## LiGaSSe (No. 31), (100) slab, t$_{film}$ = 7.8 Å
HSE06@PBE results
electron affinity χ: 3.48 eV

## AgP$_2$SbSe$_6$ (No. 5), isolated sheet, number of layers: 2
LDA results
electron affinity χ: 4.54 eV

## SrTiNi$_2$Sb$_2$ (No. 160), (11$\bar{2}$0) slab, t$_{film}$ = 8.6 Å
LDA results
electron affinity χ: 3.45 eV

## CuPt-ordered GaP$_{0.5}$As$_{0.5}$, (11$\bar{2}$0) slab, t$_{film}$ = 11.8 Å
GGA-PBE results
electron affinity χ: 4.02 eV

## zinc-blende InSb (No. 216), (110) slab, t$_{film}$ = 13.7 Å
LDA results
electron affinity χ: 4.18 eV
experimental value: electron affinity 4.59 eV (single crystal, (110) face, photoelectric threshold minus gap)

## ordered GeS$_{0.5}$Se$_{0.5}$ (No. 26), isolated sheet, number of layers: 3
rev-vdW-DF2 results
remark: doubtful
electron affinity χ: 3.69 eV

## BeCdHgSe$_3$ (No. 156), (11$\bar{2}$0) slab, t$_{film}$ = 8.1 Å
HSE06 results
electron affinity χ: 4.03 eV

## Tl$_2$FeGeTe$_4$ (No. 121), (100) slab, t$_{film}$ = 12.3 Å
GGA-PBEsol results
electron affinity χ: 4.65 eV

## tetradymite-type Sb$_2$SeTe$_2$, isolated sheet, number of layers: 2
LDA results
electron affinity χ: 4.65 eV

## LuScO$_3$ (No. 156), (11$\bar{2}$0) slab, t$_{film}$ = 5.1 Å
LDA results
electron affinity χ: 1.92 eV

## ScInN2, (010) film, about 9 Å thick, with Y for the outermost Sc
HSE06 results
electron affinity χ: 1.73 eV

## ScIn$_2$AlN$_4$, (010)-oriented film, approximately 8 Å thick, indexed in the unit cell of the ordered structure
HSEsol results
electron affinity χ: 3.38 eV

## α-GeSe, isolated sheet, thickness 1 layer
rev-vdW-DF2 results
electron affinity χ: 3.54 eV
experimental value: GeSe (Pnma): electron affinity 4.27 eV (ionisation energy less the band gap)

## wurtzite SiGe (P63mc), (10-10) surface, 6.8 Å film, hydrogen-capped
GGA-PBEsol results
electron affinity χ: 3.54 eV

## ordered W$_{0.5}$Mo$_{0.5}$Se$_2$ (No. 51), isolated sheet, number of layers: 4
r²SCAN+rVV10 results
electron affinity χ: 4.11 eV

## Sb2SSeTe (R3m), sheet, 2 layers
PBE+D3(BJ) results
remark: doubtful
electron affinity χ: 5.14 eV

## GeSb$_2$S$_2$Te$_2$, neutral point defect Te$_{S}$ (3-fold site) in a sheet, 28-atom host supercell
GGA-PBE results
remark: doubtful
electron affinity χ: 4.95 eV

## wurtzite AlAs (No. 186), (10$\bar{1}$0) slab, t$_{film}$ = 7.0 Å
HSE06@PBE results
electron affinity χ: 3.47 eV
experimental value: AlAs (F-43m): electron affinity 3.5 eV (approximate value)

## BiOCl, isolated sheet
GGA-PBE results
electron affinity χ: 4.75 eV

## B$_2$O$_3$ (No. 167), isolated sheet, number of layers: 4
rev-vdW-DF2 results
electron affinity χ: 2.64 eV

## BiSbTe$_2$Se, isolated sheet
HSE06 results
electron affinity χ: 4.58 eV

## In$_3$P$_2$As (No. 156), (11$\bar{2}$0) slab, t$_{film}$ = 10.5 Å
r²SCAN results
electron affinity χ: 4.01 eV

## ordered CdS$_{0.75}$Se$_{0.25}$ (No. 8), (010) slab, t$_{film}$ = 8.5 Å
PBE+D3 results
electron affinity χ: 4.03 eV

## Li2CdSnGe2 (R3m), (11-20) surface, 4.5 Å film
GGA-PBE results
electron affinity χ: 3.46 eV

## Mg$_2$Sn$_2$As$_3$ (No. 160), (11$\bar{2}$0) slab, t$_{film}$ = 8.1 Å
GGA-PBE results
electron affinity χ: 4.03 eV

## alpha-quartz SiO$_2$, (0001) slab, t$_{film}$ = 10.9 Å
HSE06@PBE results
electron affinity χ: 4.18 eV
experimental value: SiO2 (amorphous): electron affinity 0.9 eV (300 K, approximate)

## ordered Sn$_{0.25}$Si$_{0.25}$Ge$_{0.5}$ (No. 42), (010) slab, 9.9 Å slab, dangling bonds saturated with H
PBE+D3 results
electron affinity χ: 3.94 eV

## Mo2SSe3 (Cm), sheet, 1 layer
HSE06@PBE results
remark: doubtful
electron affinity χ: 3.30 eV

## CdPbSSe (No. 160), (11$\bar{2}$0) slab, t$_{film}$ = 4.1 Å
GGA-PBEsol results
electron affinity χ: 3.35 eV

## HfSSe, isolated sheet
LDA results
electron affinity χ: 5.40 eV

## 6H-ZnS (P63mc), (10-10) surface, 4.4 Å film
GGA-PBE results
electron affinity χ: 4.22 eV
experimental value: ZnS (cubic, F-43m): electron affinity 3.9 eV (298 K)

## W$_2$SSe$_2$Te (No. 8), isolated sheet, number of layers: 2
HSE06@PBE results
remark: doubtful
electron affinity χ: 3.03 eV